Simulation summary

* CuPt-ordered Ga2PAs [R3m]: GFN1-xTB (tight binding) B<sub>0</sub> 63 GPa
* Pd: PBE density of electronic states g(E) within roughly 0.2 eV on either side of the Fermi level 2.230 states/eV per atom, average band velocity magnitude at E<sub>F</sub> 2.753 10⁵ m/s, Hill-averaged shear modulus G<sub>H</sub> 43.19 GPa, Hill-averaged Young's modulus 119.3 GPa, second-order elastic constant C<sub>11</sub> 200.1 GPa, second-order elastic constant C<sub>12</sub> 151.6 GPa [observed: shear modulus = 43.6 GPa (fcc, 298 K, annealed), Young's modulus = 123 GPa (polycrystal, 293 K), C11 = 227.1 GPa (single crystal, 300 K), C12 = 176 GPa (fcc, 298 K)]
* hexagonal WVC<sub>2</sub> [P-6m2, No. 187], shear strain of +6.75% between the [1-100] and [0001] directions: r²SCAN (remark: doubtful: it includes the strain energy of another functional's geometry) strain-induced change in total energy 23.19 meV atom⁻¹
* monoclinic Ni<sub>5</sub>Fe<sub>3</sub>Mn<sub>2</sub> [P2/m, No. 10]: MACE-MPA-0 (machine-learned potential) atomic volume 11.6 Å3/atom